First-principles data

According to r²SCAN+rVV10, bixbyite scandium oxide (no spin) has a volume of 11.8 Å³/atom. Experimentally, Sc2O3 (Ia-3) has a volume of 11.89 Å³/atom (296 K, diffraction).